Compound  Symmetry  Case  experimental value  Functional  Result
SmLa2O4Cl  No. 123  -  -  GGA-PBEsol  formation energy per atom -3.20 eV per atom
HfTi3Pb2  No. 164  fixed HfTi3Sn2 cell  -  r²SCAN  average nearest-neighbour interatomic distance 2.795 Å; ⟨d⟩ from the Pb site to its 11 NNs 2.984 Å
SrPbGe2O6  No. 225  uniaxial strain ∥ [111]: -1.5%  -  LDA  volume per atom 10.9 Å³ per atom
ilmenite-type calcium stannate  -  -  CaSnO3 (orthorhombic, Pnma): longitudinal speed of sound = 6.97 km/s (polycrystal), transverse speed of sound = 4.02 km/s (polycrystal)  MACE-MPA-0 (machine-learned potential)  C44 52.20 GPa; Poisson's ratio (Hill) 0.303; speed of sound (longitudinal, polycrystalline) 6.290 km/s; polycrystalline transverse sound velocity 3.346 km/s; elastic Debye temperature θD 463.4 K
CuSn2  No. 225  -  -  HSE  formation energy per atom 0.06 eV per atom
Ca2CrO3Cl  No. 129  -  -  r²SCAN+rVV10  volume per atom 14.0 Å³ per atom
cadmium metastannate (CdSnO3)  No. 148  R-3 site ordering, fraction of unlike pairs = 62%  CdSnO3 (Pnma): band gap = 3.0 eV (powder)  HSE  computed band-gap energy 0.97 eV
Fe2Mn  P-3m1  -  -  r²SCAN  total magnetic moment per atom 3.00 μ_B/atom
GeI3  No. 148  -  -  LDA  volume per atom 37.6 Å³ per atom
RbAgSiCl6  No. 149  P = 1 GPa  -  HSE  energy at which optical absorption first reaches 10 per micrometre 6.434 eV; 589 nm reflectivity 6.717 %; index of refraction at 589 nm 1.700; optical constant k at λ = 589 nm 0.000; index of refraction at 193 nm 2.059; optical constant k at λ = 193 nm 0.147
h-BN  P63/mmc  -3% biaxial strain in the (0001) plane  -  GFN1-xTB (tight binding)  energy difference ΔE with respect to the unstrained lattice 61.32 meV atom⁻¹; mean in-plane stress σ∥ (positive = tensile) -38.22 GPa
InScAl2N4  No. 156  fixed InGaAl2N4 cell  -  GGA-PBEsol  static k value 10.5
Hf5Mo4  No. 164  -  -  GGA-PBEsol  bulk modulus B0 154 GPa
Mg4PdHg2  No. 166  fixed Mg4PdZn2 cell  -  MACE-MPA-0 (machine-learned potential)  isotropic shear modulus μ (Hill approximation) 28.01 GPa; aggregate Young's modulus Y (VRH) 75.79 GPa; C11 129.6 GPa; C12 74.28 GPa; C13 56.72 GPa; C33 137.4 GPa
potassium hexafluorobromate (KBrF6)  No. 166  -  -  r²SCAN  isotropic shear modulus μ (Hill approximation) 10.38 GPa; aggregate Young's modulus Y (VRH) 27.08 GPa; C11 40.34 GPa; C12 20.28 GPa; C13 9.77 GPa
VFeCoNi  No. 47  -  -  PBEsol+DMFT  largest persistent d-electron local moment in the paramagnet 0.766 μ_B; largest instantaneous d-shell moment m_inst 1.918 μ_B; QP mass enhancement 1.789
C2H4N2Te2  No. 14  -  -  rVV10  electron effective mass m* 1.17 mₑ
Mg2RuFeO6  No. 146  R3 site ordering, fraction of unlike pairs = 54%  -  r²SCAN  volume per atom 10.4 Å³ per atom
TaFe2B4  Immm  -  -  WC  DOS near EF (about ±0.2 eV) 0.566 states/eV per atom; spin polarization near EF -55.74 %; largest single-site spin moment (m_max) 0.931 μ_B
AgZnAlSe3  No. 8  Cm site ordering, fraction of unlike pairs = 57%  -  GGA-PBEsol  formation energy per atom -0.57 eV per atom
N2O  Pnma  -  -  HSE06+D3  computed direct gap Eg,dir 7.728 eV
GaAl3As2P2  No. 6  -  -  GGA-PBEsol  volume per atom 21.6 Å³ per atom
HfNb2NiSi4  No. 6  -  -  GGA-PBEsol  formation energy per atom -0.57 eV per atom
Ti2PSb  P63/mmc  -  -  r²SCAN  formation energy per atom -1.02 eV per atom